{"compound": "ZnKP", "space_group": "#194", "system": "start: r²SCAN", "method": "G0W0@r2SCAN", "smallest direct quasiparticle gap from G0W0 on top of r2SCAN [eV]": 1.99, "difference between the direct and fundamental band gaps (G0W0 from r2SCAN) [eV]": 0.00}
{"compound": "AlInBaTe₄", "space_group": "#125", "system": "start: r²SCAN", "method": "G0W0@r2SCAN", "smallest direct quasiparticle gap from G0W0 on top of r2SCAN [eV]": 2.27, "difference between the direct and fundamental band gaps (G0W0 from r2SCAN) [eV]": 0.00}
{"compound": "AlCsS₂", "space_group": "#15", "system": "start: r²SCAN", "method": "G0W0@r2SCAN", "smallest direct quasiparticle gap from G0W0 on top of r2SCAN [eV]": 5.71, "difference between the direct and fundamental band gaps (G0W0 from r2SCAN) [eV]": 0.02}
{"compound": "In₂Ba₃O₅Se", "space_group": "#123", "system": "start: r²SCAN", "method": "G0W0@r2SCAN", "smallest direct quasiparticle gap from G0W0 on top of r2SCAN [eV]": 2.09, "difference between the direct and fundamental band gaps (G0W0 from r2SCAN) [eV]": 0.00}
{"compound": "ScTlTe₂", "space_group": "#166", "system": "start: r²SCAN", "method": "G0W0@r2SCAN", "smallest direct quasiparticle gap from G0W0 on top of r2SCAN [eV]": 1.44, "difference between the direct and fundamental band gaps (G0W0 from r2SCAN) [eV]": 0.52}
{"compound": "Ir₂ZnSe₄", "space_group": "#227", "system": "start: r²SCAN", "method": "G0W0@r2SCAN", "smallest direct quasiparticle gap from G0W0 on top of r2SCAN [eV]": 1.40, "difference between the direct and fundamental band gaps (G0W0 from r2SCAN) [eV]": 0.04}
{"compound": "AlOCl (aluminum oxide chloride)", "space_group": "#59", "method": "G0W0@r2SCAN", "smallest direct quasiparticle gap from G0W0 on top of r2SCAN [eV]": 9.29, "difference between the direct and fundamental band gaps (G0W0 from r2SCAN) [eV]": 0.13}
{"compound": "scheelite-type barium tungsten oxide", "space_group": "#88", "method": "G0W0@r2SCAN", "smallest direct quasiparticle gap from G0W0 on top of r2SCAN [eV]": 7.42, "difference between the direct and fundamental band gaps (G0W0 from r2SCAN) [eV]": 0.06}
{"compound": "NaMg5O5F", "space_group": "P4/mmm", "method": "G0W0@r2SCAN", "smallest direct quasiparticle gap from G0W0 on top of r2SCAN [eV]": 7.87, "difference between the direct and fundamental band gaps (G0W0 from r2SCAN) [eV]": 0.00}
{"compound": "Ge₃S₄F₄", "space_group": "#81", "system": "start: r²SCAN", "method": "G0W0@r2SCAN", "smallest direct quasiparticle gap from G0W0 on top of r2SCAN [eV]": 4.97, "difference between the direct and fundamental band gaps (G0W0 from r2SCAN) [eV]": 0.04}
{"compound": "Be4Al5B11O28", "space_group": "P2", "system": "start: r²SCAN", "method": "G0W0@r2SCAN", "smallest direct quasiparticle gap from G0W0 on top of r2SCAN [eV]": 10.55, "difference between the direct and fundamental band gaps (G0W0 from r2SCAN) [eV]": 0.00}
{"compound": "CdLi₂SiS₄", "space_group": "#121", "lab value": "CdLi2SiS4 (Pmn21): band gap 3.76 eV", "method": "G0W0@r2SCAN", "smallest direct quasiparticle gap from G0W0 on top of r2SCAN [eV]": 4.75, "difference between the direct and fundamental band gaps (G0W0 from r2SCAN) [eV]": 0.20}
{"compound": "Sc₂O₂S (scandium oxysulphide)", "space_group": "#194", "method": "G0W0@r2SCAN", "smallest direct quasiparticle gap from G0W0 on top of r2SCAN [eV]": 4.32, "difference between the direct and fundamental band gaps (G0W0 from r2SCAN) [eV]": 0.46}